Computed values

crystal & symmetry & system & theory & remark & volume [Å³ per atom] & observed \\
\hline
CrBrI2 & Cmcm & - & rVV10 & not the ground state & 32.9 & - \\
B1 titanium carbide & - & ε_[110] = -1%, uniaxial & PET-OMAD-S (machine-learned potential) & - & 9.8 & unstrained TiC (Fm-3m): volume = 10.13 Å³/atom (diffraction) \\
Zr2Au4Mg3 & P-3m1 & - & PET-MAD-S 1.6 (machine-learned potential) & - & 19.3 & - \\
Nb7Co & Pm-3 & - & MACE-MPA-0 (machine-learned potential) & - & 17.5 & - \\
TaW4Co4 & I4/mmm & - & DFT-r2SCAN & - & 13.5 & - \\
IrPt3 & Pm-3m & - & SevenNet-l3i5 (machine-learned potential) & - & 15.4 & - \\
VRh8 & I4/mmm & under an applied pressure of 6 GPa & GFN1-xTB (tight binding) & - & 13.0 & - \\
B11 TiAu & P4/nmm & biaxially strained by +1% in the (001) plane & DFT-PBEsol & - & 16.5 & unstrained TiAu (Pm-3m): volume = 17.23 Å³/atom (diffraction) \\
copper cadmium tin sulfide (Cu2CdSnS4) & Ama2 & - & MACE-MPA-0 (machine-learned potential) & - & 21.9 & - \\
A-type yttrium oxide & P-3m1 & ε_[1-100] = -3.6%, uniaxial & DFT-PBEsol & - & 13.2 & unstrained Y2O3 (Ia-3): volume = 15.07 Å³/atom (298 K, diffraction) \\
Cu2ZnSiS2Se2 & Fmm2 & under an applied pressure of 12 GPa & DFT-r2SCAN & - & 17.3 & - \\
NiIrCu6 & P4/mmm & biaxially strained by +2% in the (001) plane & PET-OMat-S (machine-learned potential) & - & 12.1 & - \\
Y2ZnN & Cmcm & - & DFT-r2SCAN & - & 18.8 & - \\
Hf4Co2NiPd & Pmm2 & - & DFT-PBEsol & - & 16.0 & - \\
Bi7SbS12 & Pm & - & r2SCAN+D3(BJ) & - & 24.9 & - \\
zinc-blende indium nitride & - & under an applied pressure of 15 GPa & rSCAN & - & 14.2 & InN (P63mc) at ambient pressure: volume = 15.39 Å³/atom (diffraction) \\
TeAsI & Cm & ordered Pm structure with 50% unlike-atom pairs & rev-vdW-DF2 & - & 31.7 & - \\
InGaMgO4 & R3m & +1.6% biaxial strain in the (0001) plane & DFT-r2SCAN & - & 11.9 & - \\
Ti2Co3NiAl10 & Amm2 & - & EAM (force field) & doubtful: it relaxed to a cell whose proportions differ from the given one's by over 8% & 15.4 & - \\
MgAuSb & P63mc & - & DFT-r2SCAN & - & 22.7 & - \\
HgPb4SSe4 & I4/m & - & PET-MAD-S 1.6 (machine-learned potential) & - & 28.0 & - \\
YScN2 & C2 & biaxially strained by -1% in the (010) plane & DFT-r2SCAN & - & 12.9 & - \\
cadmium disulfate (CdS2O7) & P-1 & - & SevenNet-l3i5 (machine-learned potential) & - & 16.5 & - \\
PuGa & I4/mmm & - & DFT-r2SCAN & - & 22.2 & - \\